DFT results

Calculations on titanium substituting for zirconium (Ti_Zr) in tetragonal Hg1 Zr1 (P4/mmm) (1 out of 16) with r2SCAN yield a maximum spin magnetic moment on a single atom of 1.354 μ_B.

With r²SCAN+D3(BJ), we obtain for a (010) slab of blossite (Cu2V2O7) (t_film = 10.2 Å) (remark: not the ground state) a maximum spin magnetic moment on a single atom of 0.686 μ_B.

With PBEsol+U, we obtain for NdAl3B4O12 (R32) a maximum spin magnetic moment on a single atom of 2.875 μ_B.

With TM, we obtain for a neutral iridium vacancy defect (Vac_Ir) (site 1 of 3) in rhombohedral Ir2 K3 O6 (R-3) (calculated in a cell of 44 atoms) (remark: doubtful: differences from other cells or methods may come from unequal k-meshes, smearings or other settings) a maximum spin magnetic moment on a single atom of 1.192 μ_B.

Calculations on molybdenum substituting for copper (Mo_Cu) (2-fold site) in paramelaconite (Cu4O3) (1 out of 16) with HSE06 (remark: doubtful) yield a maximum spin magnetic moment on a single atom of 3.357 μ_B.

Calculations on tellurium substituting for bromine (Te_Br) in monoclinic Br1 Ca1 I2 Rb1 (P2_1/m) (1 out of 6) with r²SCAN+D3(BJ)-ATM (remark: doubtful: the result may have an error that comes from the set-up or the analysis) yield a maximum spin magnetic moment on a single atom of 0.616 μ_B.

With r2SCAN, we obtain for a (001) slab of scheelite GdNbO4 (t_film = 8.3 Å) a maximum spin magnetic moment on a single atom of 6.752 μ_B.

Calculations on rhombohedral In1 Ir1 Mg2 O6 (R3) with PBEsol (remark: not the ground state) yield a maximum spin magnetic moment on a single atom of 0.925 μ_B.

Calculations on monoclinic Cu4 Mn1 Sn1 (Cm) with HSE06 yield a maximum spin magnetic moment on a single atom of 4.486 μ_B. Experimentally, Cu4 Mn1 Sn1 (F-43m) has an ordered moment of 4.7 μB (for Mn, at 22 K, by neutron diffraction).

With r2SCAN, we obtain for cubic Cd1 Cu4 O8 Zn1 (F-43m) a maximum spin magnetic moment on a single atom of 0.941 μ_B and an excess enthalpy over a mechanical mixture of Fd-3m Cu2ZnO4 and Fd-3m Cu2CdO4 of -47.49 meV per atom.

Calculations on the (11-20) surface of KVSe2 (P63/mmc) (3.5 Å film) with PBEsol+SOC yield a maximum spin magnetic moment on a single atom of 1.949 μ_B and a magnitude of the largest atomic orbital magnetic moment of 0.021 μ_B.

With LDA+U, we obtain for a (11-20) slab of trigonal Ba1 Mn1 O6 Pt1 (P312) (t_film = 10.2 Å) a maximum spin magnetic moment on a single atom of 2.873 μ_B.

Calculations on cobalt substituting for tungsten (Co_W) in 2H-WS2 (P6_3/mmc) (1 out of 8) with r²SCAN+D3(BJ) yield a maximum spin magnetic moment on a single atom of 1.974 μ_B.

With HSE06, we obtain for trigonal Ni1 O6 Ru1 Sr1 (P312) a maximum spin magnetic moment on a single atom of 1.280 μ_B.

Calculations on arsenic substituting for sulfur (As_S) (site 4 of 4) in triclinic Rb1 S2 Sb1 (P-1) (1 out of 16) with HSE06 (remark: doubtful: the result may have an error that comes from the set-up or the analysis) yield a maximum spin magnetic moment on a single atom of 0.465 μ_B.

Calculations on a (110) slab of tetragonal Al2 Co3 Mo1 (P4/mmm) (t_film = 3.9 Å) with r2SCAN (remark: doubtful) yield a maximum spin magnetic moment on a single atom of 1.485 μ_B.

With HSE06, we obtain for monoclinic Br5 Cs2 Fe2 I1 (Cm) a maximum spin magnetic moment on a single atom of 3.529 μ_B.

With rev-vdW-DF2+SOC, we obtain for trigonal Co1 Mn2 O6 (P-31m) a maximum spin magnetic moment on a single atom of 2.639 μ_B and a magnitude of the largest atomic orbital magnetic moment of 0.019 μ_B.

With SCAN, we obtain for rhombohedral Cr3 In1 Mg2 S8 (R-3m) (remark: not the ground state) a maximum spin magnetic moment on a single atom of 2.987 μ_B.

With r²SCAN+SOC, we obtain for FrCrSe2 (R-3m) a maximum spin magnetic moment on a single atom of 3.248 μ_B and a magnitude of the largest atomic orbital magnetic moment of 0.003 μ_B.

Calculations on cubic Fe1 Ni2 O4 (Fd-3m) with HSE06 (remark: doubtful) yield a maximum spin magnetic moment on a single atom of 4.029 μ_B.

Calculations on tetragonal Ce2 Cu2 Mg1 (P4/mbm) with MGGAC (remark: doubtful: the cells may be in different spin or electronic states, so their differences needn't come from the stated change) yield a maximum spin magnetic moment on a single atom of 0.853 μ_B.

With N12-SX, we obtain for rhombohedral Ba1 Bi2 Ni1 O12 Sr1 Te2 (R3) a maximum spin magnetic moment on a single atom of 1.738 μ_B.

With MN15, we obtain for a neutral K vacancy (site 1 of 2) in KFeSSe (P2) (48-atom cell) a maximum spin magnetic moment on a single atom of 3.563 μ_B.

Calculations on ErSeO3Cl (Pnma) with HSE06 yield a maximum spin magnetic moment on a single atom of 2.962 μ_B.

Calculations on a (001) slab of monoclinic As1 Mn1 Se1 (P2_1/c) (t_film = 8.0 Å) with HISS yield a maximum spin magnetic moment on a single atom of 3.962 μ_B.

Calculations on orthorhombic Gd1 In1 O3 (Pnma) with PBEsol yield a maximum spin magnetic moment on a single atom of 6.853 μ_B.

With HSE06, we obtain for a film, in (101) orientation, of Ag1 Pt4 (slab thickness ca. 10 Å, Miller indices {531} in the underlying cubic lattice, Rh substitution at the outermost Pt positions) (remark: doubtful) a maximum spin magnetic moment on a single atom of 1.443 μ_B.

With HSE06, we obtain for a (10-10) slab of β1-K2UF6 (t_film = 22.7 Å) a maximum spin magnetic moment on a single atom of 1.966 μ_B.

Calculations on a (10-10) slab of trigonal Cd1 Co2 F6 (P-31m) (t_film = 9.0 Å) with LDA+U yield a maximum spin magnetic moment on a single atom of 2.752 μ_B.

Calculations on a (111) slab of cubic Br6 Cs2 U1 (Fm-3m) (t_film = 12.7 Å) with r2SCAN yield a maximum spin magnetic moment on a single atom of 2.086 μ_B.

With PBEsol, we obtain for the (11-20) surface of YMnC2 (P63/mmc) (5.0 Å film) (remark: doubtful: the result may have an error that comes from the set-up or the analysis) a maximum spin magnetic moment on a single atom of 1.734 μ_B.